First-principles data

Compound, Symmetry, lab value, Method, V/N [Å3/atom]
Co3Si4, "C2/m, monoclinic", -, DFT-r2SCAN, 12.4
SnInF3, "Cm, monoclinic", -, r2SCAN+rVV10, 19.2
C10H10Cl2, "P21, monoclinic", "volume 10.33 Å³/atom (150 K, diffraction)", r2SCAN+rVV10, 9.9
IrMn5Ta6, "Immm, orthorhombic", -, DFT-r2SCAN, 14.5
Co3Cu5Sr5Ba3O24, "P1, triclinic", -, r2SCAN+U, 11.7
In2Ca5Sb, "I4/mcm, tetragonal", -, DFT-r2SCAN, 31.7
In3Tl2Br5, "C2/m, monoclinic", -, r2SCAN+rVV10, 35.5
MnCaNaBr6, "P312, trigonal", -, r2SCAN+U+rVV10, 29.4
TbYAg2Se4, Cmm2, -, DFT-r2SCAN, 24.6
Ag2Cu7, "I4/mmm, tetragonal", -, DFT-r2SCAN, 12.8
Al8Fe4Nd, "I4/mmm, tetragonal", -, DFT-r2SCAN, 14.9
NiCuCsCl6, "C2, monoclinic", -, r2SCAN+U+rVV10, 28.2
Sn2AgCa2, "C2/m, monoclinic", -, DFT-r2SCAN, 27.0
ordered Ge0.75Si0.25Te, "Pmn21, orthorhombic", -, r2SCAN+rVV10, 26.2
C5H4LiNO3S, "P-1, triclinic", "volume 10.97 Å³/atom (293 K, diffraction)", r2SCAN+rVV10, 10.5
Ir3MgLa2Ge4, "P-4m2, tetragonal", -, DFT-r2SCAN, 19.5
BiSnP2, "R-3m, rhombohedral", -, DFT-r2SCAN, 22.9
Na2AgICl6, P1, -, r2SCAN+rVV10, 27.4
ZrHg3Se2Br6, "P-3m1, trigonal", ZrHg3Se2Br6 (P21/c): volume 29.88 Å³/atom (diffraction), r2SCAN+rVV10, 31.7
Sn3NiLa2, "Cm, monoclinic", -, DFT-r2SCAN, 25.9
Fe2ZrBC, "Cmcm, orthorhombic", -, DFT-r2SCAN, 11.0
ZnNb4GeC2, "P-6m2, hexagonal", -, DFT-r2SCAN, 14.5
Zn3RhLa, "P21/m, monoclinic", -, DFT-r2SCAN, 18.2
CuLa2NaS4, "Cmcm, orthorhombic", -, r2SCAN+rVV10, 24.5